Simulation summary

When CdSnS2 (C2/m) (-1.2% biaxial strain in the (001) plane) is calculated with r²SCAN, the cell length a is 13.02 Å, the unit-cell edge length b is 3.944 Å, the unit-cell parameter c is 7.008 Å, the density is 5.532 g/cm³, the average distance from each atom to its closest neighbor is 2.748 Å and the smallest first-neighbour distance of tin is 2.809 Å.
We ran PBEsol+DMFT on VWCN (P3m1, #156) (+0.8% axial strain in the [11-20] direction) and found that its largest screened d-shell local moment in the paramagnetic phase is 0.093 μ_B, its instantaneous d-shell moment (maximum over sites) is 1.731 μ_B and its m*/m_band is 1.189.
When LaCu4Ga (Cmmm, #65) is calculated with PBEsol, the bulk modulus K is 111 GPa.
When CsGaTe2 (C2/c) is calculated with r²SCAN, the atomic volume is 42.0 Å^3/atom.
When TiNb2Mn3 (P4/mmm, #123) (+1% axial strain in the [100] direction) is calculated with PBEsol, the frequency of the lowest Γ-point optical mode (negative values denote imaginary frequencies) is 97.33 1/cm.
When SmOsGe3 (I4mm) is calculated with HSE06, the N(E) within ~0.2 eV of E_F is 0.369 states/eV per atom, the spin polarization P close to the Fermi level is 11.13 % and the largest on-site spin moment is 5.493 μ_B.
We ran HSE06 on BaAg2Sn (R-3m, #166) and found that its atomic volume is 29.0 Å^3/atom.
When MgMoIr2 (P4/mmm) is calculated with LDA, the N(E) within ~0.2 eV of E_F is 0.567 states/eV per atom and the avg. Fermi velocity v_F is 5.962 10⁵ m/s.
When BeZnI3Br (P1) is calculated with rVV10, the atomic volume is 34.3 Å^3/atom.
We ran WC on CaPb2SnTe4 (P2/m, #10) (remark: doubtful) and found that its CBM effective mass is 0.11 m_0.
We ran HSE06 on MnPd2Pb (Fm-3m, #225) ((001) plane strained biaxially by +1.2%) and found that its frequency of the lowest Γ-point optical mode (negative values denote imaginary frequencies) is 84.82 1/cm.
We ran PBEsol on Ag2B2SeTe3 (C2) (-1.5% biaxial strain in the (001) plane) and found that its atomic volume is 21.6 Å^3/atom.
When L12 PtPd3 (Pm-3m) (-3% biaxial strain in the (001) plane) is calculated with PBEsol, the atomic volume is 14.4 Å^3/atom.
We ran LDA on LiScPtSn (F-43m, #216) ((001) plane strained biaxially by +3%) and found that its computed direct band gap is 1.351 eV.
When In3Ga3P4Sb2 (P3m1, #156) is calculated with PET-MAD-S 1.6 (machine-learned potential), the polycrystalline shear modulus in the Voigt-Reuss-Hill approximation is 30.03 GPa, the E_Hill is 77.13 GPa, the elastic constant C11 is 100.8 GPa, the elastic constant C12 is 38.01 GPa, the elastic constant C13 is 33.92 GPa and the elastic constant C33 is 123.8 GPa.
When MgLaNO (Pmc21) is calculated with HSE06, the atomic volume is 16.3 Å^3/atom.
When Lu2InS (R-3m, #166) is calculated with PET-OMat-S (machine-learned potential), the polycrystalline shear modulus in the Voigt-Reuss-Hill approximation is 38.70 GPa, the E_Hill is 98.57 GPa, the elastic constant C11 is 124.1 GPa, the elastic constant C12 is 32.90 GPa, the elastic constant C13 is 56.86 GPa and the elastic constant C33 is 111.9 GPa.
When CdPb2Sn2Te5 (Imm2) is calculated with HSE12 (remark: doubtful), the computed band gap is 0.25 eV.
We ran r2SCAN+D3(BJ) on CS2 (C2/c) and found that its average S-site bond length (first coordination sphere) is 1.552 Å.
When ZrSi2 (P6/mmm, #191) is calculated with r²SCAN, the atomic volume is 16.6 Å^3/atom. In the lab, ZrSi2 (Cmcm) shows a volume of 16.79 Å³/atom (diffraction).
We ran HSE12 on Ga4AlN4As (I-4m2, #119) (at 20 GPa) and found that its atomic volume is 11.7 Å^3/atom.
We ran LDA on HfAlC2 (P4/mmm, #123) (remark: without LO-TO splitting) and found that its highest-frequency Γ mode without LO–TO splitting is 677 1/cm.
When SrAg4In (F-43m) is calculated with r2SCAN-L, the computed band gap is 0.00 eV.
We ran r²SCAN on Ba2MgSeO6 (Fm-3m, #225) (remark: doubtful) and found that its direction-averaged hole mass m_h (harmonic mean) is 1.414 m_0.
When ordered ZnS0.2Se0.8 (R3m, #160) ((11-20) plane strained biaxially by -2.4%) is calculated with MACE-MPA-0+D3(BJ) (machine-learned potential), the strain energy per atom is 9.710 meV atom⁻¹ and the average of the two in-plane principal stresses (tension taken as positive) is -2.932 GPa.
When Ta2RhAu (P4/mmm) is calculated with SCAN, the N(E) within ~0.4 eV of E_F is 0.575 states/eV per atom.
When ordered Hf0.5Ti0.5N (Pmmn, #59) is calculated with HSE06, the N(E) within ~0.2 eV of E_F is 0.269 states/eV per atom.
When HfSeS4 (P-1, #2) is calculated with rVV10, the computed band gap is 0.67 eV.
When trigonal silver dicyanamide (AgC2N3) (+2.25% shear deformation between [0001] and [11-20]) is calculated with PBEsol, the computed band gap is 2.90 eV.
When YZr2Ni (P4mm, #99) is calculated with HSE06, the atomic volume is 21.9 Å^3/atom.
When MgCuAgSiSe4 (I-4, #82) is calculated with BEEF-vdW, the atomic volume is 24.7 Å^3/atom.
We ran PBEsol on In3SbTe2 (Immm, #71) (at 2 GPa) (remark: without LO-TO splitting) and found that its highest-frequency Γ mode without LO–TO splitting is 140 1/cm.